DFT results

We ran DFT-LDA on RbAgCl2 (P-3m1) and found that its computed minimum direct energy gap is 2.263 eV.
When In$_2$GaAl$_3$N$_6$ (Cm) (-1.2% biaxial strain in the (001) plane) is calculated with PBE0@PBE, the computed minimum direct energy gap is 3.354 eV.
We ran PBE0 on 1T-HfS$_2$ (P$\bar{3}$m1) and found that its computed minimum direct energy gap is 3.502 eV.
We ran r²SCAN on MgZnSi$_2$O$_6$ (R3) and found that its computed minimum direct energy gap is 5.830 eV.
When Na$_2$PtO$_6$ (R$\bar{3}$) is calculated with LAK, the computed minimum direct energy gap is 1.908 eV.
When SrMgF$_4$ (R$\bar{3}$m) is calculated with GGA-PBEsol, the computed minimum direct energy gap is 6.307 eV.
When w-BN (P6$_3$mc) is calculated with GW (G0W0@LDA), the computed minimum direct energy gap is 10.37 eV. Experimentally, BN (hexagonal (layered), P63/mmc) has a smallest direct gap of 6.42 eV (film, 300 K, photocurrent excitation spectroscopy).
When Mg$_3$SeTe$_2$ (P3m1) is calculated with GGA-PBE, the computed minimum direct energy gap is 1.917 eV.
When ScInGaAlS$_6$ (R3) (-1.5% biaxial strain in the (11-20) plane, other dimensions held) is calculated with optB88-vdW, the computed minimum direct energy gap is 1.771 eV.
We ran PBE0@PBE on MgCdTe$_2$ (P$\bar{4}$m2) and found that its computed minimum direct energy gap is 2.974 eV.
When Y$_3$AlO$_6$ (R3) is calculated with PBE0@PBE, the computed minimum direct energy gap is 7.103 eV.
We ran GGA-PBEsol on LiNbO$_2$S (Cc) (+2.25% biaxial strain in the (001) plane) and found that its computed minimum direct energy gap is 0.799 eV.